DFT results

PBE run on alpha-gallium oxide, -1.2% uniaxial strain along [0001] finished: cell volume per atom = 10.0 Å³ per atom [expt.: unstrained Ga2O3 (C2/m): volume = 10.44 Å³/atom (273 K, diffraction)]
PBEsol run on HfSiC2 (space group P3m1), -1% uniaxial strain along [0001] finished: effective mass of electrons = 0.32 m_0
PBEsol run on orthorhombic barium titanate, +2% biaxial strain in the (001) plane finished: longest Ba bond length in the first coordination shell = 2.889 Å, perpendicular strain ε⊥ along the (001) normal = -0.957 %
PBE run on Ga2Se2Te, sheet finished: work function = 5.31 eV
r2SCAN run on In2PSb (space group R3m), at 8 GPa (remark: doubtful) finished: DOS near EF (about ±0.2 eV) = 0.011 states/eV per atom
PET-OMAD-S (machine-learned potential) run on TaCu (space group P4/mmm) finished: stiffness matrix element C44 = 98.32 GPa
PET-OMat-S (machine-learned potential) run on ScAl2 (space group Fd-3m), on the lattice of YAl2 finished: minimum optical phonon frequency ω_min at the Γ point (imaginary modes negative) = 137.5 cm-1
r2SCAN run on AuNiSb2 (space group P-3m1) finished: theoretical E_gap = 0.00 eV
MACE-MPA-0 (machine-learned potential) run on Ge15Si (space group Pm), -3% uniaxial strain along [010] finished: ΔE vs. the undeformed cell = 7.930 meV per atom, uniaxial stress (tension positive) = -3.671 GPa
LDA run on In2BrI (space group Cm), +1% biaxial strain in the (001) plane finished: longest Br bond length in the first coordination shell = 3.284 Å, perpendicular strain ε⊥ along the (001) normal = -1.031 %
PBE run on Al4PAs3 (space group Cm) finished: mean distance d_avg of the 4 nearest atoms from the Al site = 2.457 Å
PET-MAD-S 1.6 (machine-learned potential) run on AgAl (space group R-3m), started as R-3m finished: formation energy = -0.02 eV atom⁻¹
SCAN run on rock-salt cadmium telluride finished: cell volume per atom = 27.6 Å³ per atom [expt.: CdTe (F-43m): volume = 34.01 Å³/atom (diffraction)]
SevenNet-l3i5 (machine-learned potential) run on ZnCdSn2O6 (space group Cm) finished: cell volume per atom = 14.0 Å³ per atom
PBE0 run on Zn5SSe2Te2 (space group Imm2) finished: theoretical E_gap = 2.64 eV
r2SCAN run on BaCaTi2O6 (space group Pm) finished: hole conductivity effective mass (directional harmonic mean) = 1.239 m_0